Crystal  Symmetry  System  Functional  Remark  Highest optical phonon frequency at Γ [1/cm]  lab value
cubic ordered CdTe0.25S0.75  P-43m, cubic  +1.6% axial strain in the [111] direction  PET-MAD-S 1.6+D3(BJ) (machine-learned potential)  without LO-TO splitting  272  -
monoclinic Al4MgGeN6  Cm, monoclinic  -  PET-OMAD-S (machine-learned potential)  without LO-TO splitting  775  -
Sc3GaN4  C2/m  on the lattice of Sc3InN4  DFT-PBEsol  without LO-TO splitting  592  -
Ba2ZrTiO6  Pmm2  -  DFT-PBEsol  without LO-TO splitting  707  -
wurtzite zinc telluride  P63mc, hexagonal  (0001) biaxial strain, ε∥ = +3%, ε⊥ = 0  DFT-PBEsol  without LO-TO splitting  168  unstrained ZnTe (zinc blende, F-43m): highest zone-centre phonon = 177 cm⁻¹ (single crystal, 300 K, off-resonance Raman)
rhombohedral AlInPAs  R3m, rhombohedral  (0001) biaxial strain, ε = -0.5%  GFN1-xTB (tight binding)  without LO-TO splitting  393  -
Na6CTe  P-6m2  -  MACE-MPA-0 (machine-learned potential)  without LO-TO splitting  353  -
tetragonal In2CuAsS2  I-4m2, tetragonal  -  PET-MAD-S 1.6 (machine-learned potential)  without LO-TO splitting  303  -
monoclinic W2ZnCdO8  P2, monoclinic  -  SevenNet-l3i5 (machine-learned potential)  without LO-TO splitting  830  -
nitratine (NaNO3)  R-3c  at 6 GPa  DFT-PBEsol  without LO-TO splitting  1456  NaNO3 (R-3c): highest zone-centre phonon = 1384 cm⁻¹ (powder, film, micro-Raman)
tetragonal ordered MgSe0.25Te0.75  P-4m2, tetragonal  -  DFT-PBEsol  without LO-TO splitting  291  -
tetragonal tantalum arsenide (TaAs)  I41md, tetragonal  (110) biaxial strain, ε = +3%  PET-OMat-S (machine-learned potential)  without LO-TO splitting  252  unstrained TaAs (non-centrosymmetric body-centred tetragonal, I41md): highest zone-centre phonon = 260.9 cm⁻¹ (single crystal, 300 K, polarized Raman scattering)